compound; space group; system; theory; remark; highest-frequency Γ mode without LO–TO splitting [cm⁻¹]; expt.
NbGeCSi; P3m1; -; PET-OMAD-S (machine-learned potential); without LO-TO splitting; 636; -
BaHf3O6; R32; -; SevenNet-l3i5 (machine-learned potential); "doubtful: it relaxed to a cell whose proportions differ from the given one's by over 8%; without LO-TO splitting"; 621; -
In2Sb2S3Te3; Cm; -; PET-OMat-S (machine-learned potential); without LO-TO splitting; 251; -
Na2F; P-3m1; -; PBE+SOC; without LO-TO splitting; 235; -
anatase (TiO2); -; -; PBE; without LO-TO splitting; 606; highest zone-centre phonon = 639 cm⁻¹ (anatase, powder, Raman)
Sc2InN3; Immm; -; PET-OMAD-S (machine-learned potential); without LO-TO splitting; 543; -
Pd8Ge3Si; Pmm2; -; MACE-MPA-0 (machine-learned potential); without LO-TO splitting; 310; -
SnPBr; P3m1; under an applied pressure of 1 GPa; rVV10; without LO-TO splitting; 294; -
InGaS2; P4/mmm; -; PET-OMAD-S (machine-learned potential); without LO-TO splitting; 239; -
ScGaAl2N4; P4/mmm; -; PET-OMat-S (machine-learned potential); without LO-TO splitting; 747; -
wurtzite GaN; P6_3mc; -; r²SCAN+D3(BJ)-ATM; without LO-TO splitting; 702; highest zone-centre phonon = 692 cm⁻¹ (300 K, inelastic x-ray scattering)
Ba3SnTi2O9; Amm2; -; rigid-ion Morse (force field); "doubtful; without LO-TO splitting"; 705; -
LaSi2; I4/mmm; -; PBEsol; without LO-TO splitting; 478; -
MgSnN2; P3m1; -; PBE; without LO-TO splitting; 639; -
In2Ga2AsSb3; R3m; -; MACE-MPA-0+D3(BJ) (machine-learned potential); without LO-TO splitting; 214; -
SnSiC2; R3m; -; PBE+D3; without LO-TO splitting; 870; -
D022 TaAl3; -; -1% uniaxial strain parallel to [001]; EAM (force field); without LO-TO splitting; 275; -
TiNiAl2; I4/mmm; +1.5% uniaxial strain parallel to [001]; MACE-MPA-0 (machine-learned potential); without LO-TO splitting; 333; -
W2MoO9; Cmmm; -; vdW-DF-cx; without LO-TO splitting; 967; -
La2Y2Sc2O9; P3m1; -; MACE-MPA-0 (machine-learned potential); without LO-TO splitting; 607; -
LaAuAl3; I4mm; -; PBE; without LO-TO splitting; 335; -
GeSi2; I-4m2; (001) in-plane biaxial strain of +1%, no out-of-plane cell relaxation; GFN1-xTB (tight binding); without LO-TO splitting; 416; -
LaAgGa3; I-4m2; -; PET-MAD-S 1.6 (machine-learned potential); without LO-TO splitting; 215; -
GaBN2; P3m1; -; MACE-MPA-0 (machine-learned potential); without LO-TO splitting; 1100; -